Computed values

TiAl4C4 (P-3m1) | r2SCAN | volume: 11.1 Å³ per atom
Ca(BF4)2 (P21/c) | r2SCAN | volume: 12.3 Å³ per atom [measured: Ca(BF4)2 (Pbca): volume = 12.56 Å³/atom (diffraction)]
Ba5Al5Sn (P-6m2) | r2SCAN | volume: 32.6 Å³ per atom
AlO(OH) (#12) | PBEsol | volume: 7.6 Å³ per atom [measured: AlO(OH) (Pnma): volume = 7.37 Å³/atom (diffraction)]